Al2C (aluminum carbide) in No. 164 (lattice fixed to that of Al2B) was studied in PET-OMat-S (machine-learned potential) (remark: without LO-TO splitting), where its maximum zone-center phonon frequency (no LO-TO splitting) equals 594 cm^-1.
GePTe3 in No. 148 was studied in r2SCAN+D3(BJ) (remark: doubtful: it relaxed to a cell whose proportions differ from the given one's by over 8%; without LO-TO splitting), where its maximum zone-center phonon frequency (no LO-TO splitting) equals 298 cm^-1.
C4Te6 in No. 14 was studied in rVV10 (remark: without LO-TO splitting), where its maximum zone-center phonon frequency (no LO-TO splitting) equals 1379 cm^-1.
Within HSE06, Al6Si5 in R-3c (-0.8% biaxial strain in the (0001) plane) (remark: without LO-TO splitting) is found to have a maximum zone-center phonon frequency (no LO-TO splitting) of 447 cm^-1.
Within PET-OMAD-S (machine-learned potential), AuInSn intermetallic in No. 131 (remark: without LO-TO splitting) is found to have a maximum zone-center phonon frequency (no LO-TO splitting) of 142 cm^-1.
Within PBEsol, CsBaBr3 (cesium barium bromide) in No. 62 (lattice fixed to that of CsPbBr3) (remark: without LO-TO splitting) is found to have a maximum zone-center phonon frequency (no LO-TO splitting) of 163 cm^-1.
Within PET-MAD-S 1.6 (machine-learned potential), Ag2CdZrS4 (silver cadmium zirconium sulfide) in No. 121 (under biaxial strain of -0.5% in the (100) plane) (remark: without LO-TO splitting) is found to have a maximum zone-center phonon frequency (no LO-TO splitting) of 364 cm^-1.
Within MACE-MPA-0 (machine-learned potential), chalcopyrite ZnGeAs2 (at p = 2 GPa) (remark: without LO-TO splitting) is found to have a maximum zone-center phonon frequency (no LO-TO splitting) of 262 cm^-1. Measurements on ZnGeAs2 (I-42d) at ambient pressure find a highest zone-centre phonon of 276 cm⁻¹ (room-temperature micro-Raman).
Within PBEsol, BaSrNi2Si2 (barium strontium nickel silicide) in No. 99 (remark: without LO-TO splitting) is found to have a maximum zone-center phonon frequency (no LO-TO splitting) of 361 cm^-1.
Ni2SrSi2N in No. 139 (+1% uniaxial deformation along [100]) was studied in MACE-MPA-0 (machine-learned potential) (remark: without LO-TO splitting), where its maximum zone-center phonon frequency (no LO-TO splitting) equals 701 cm^-1.
Within PBEsol, Rb2PbI4 (rubidium lead iodide) in No. 12 (remark: without LO-TO splitting) is found to have a maximum zone-center phonon frequency (no LO-TO splitting) of 96 cm^-1.
Zn4HgSTe4 in No. 160 was studied in Stillinger-Weber (force field) (remark: without LO-TO splitting), where its maximum zone-center phonon frequency (no LO-TO splitting) equals 394 cm^-1.